First-principles data

| formula | space group | theory | V/N [Å^3/atom] | measured |
|---|---|---|---|---|
| V2WO6 | P-31m | r²SCAN+U | 10 | V2WO6 (P42/mnm): volume = 10.54 Å³/atom (diffraction) |
| In₂RhTa₃O₆F₁₂ | No. 147 | r²SCAN+rVV10 | 13 | - |
| BiSnTe₄ | No. 164 | r2SCAN | 35 | - |
| Ag₃Zn₅Al₃ | No. 156 | r2SCAN | 16 | - |
| Pd₂HfS₄ | No. 88 | r2SCAN | 18 | - |
| Mo5Si3C | P63/mcm | r2SCAN | 13 | - |
| Zn₂Pt₃O₈ | No. 212 | r2SCAN | 12 | - |
| rock-salt ScSb | Fm-3m | r²SCAN+rVV10 | 25 | volume = 24.87 Å³/atom (diffraction) |
| BaZn₂O₃ | No. 71 | r2SCAN | 13 | - |
| Pt₁₆Sn₁₅S₁₇ | No. 146 | r2SCAN | 19 | - |
| ordered TbGe₀.₅Si₀.₅H | No. 38 | PBEsol | 15 | - |
| MgHf₄TiCo₅Sb₅Te | No. 156 | r2SCAN | 19 | - |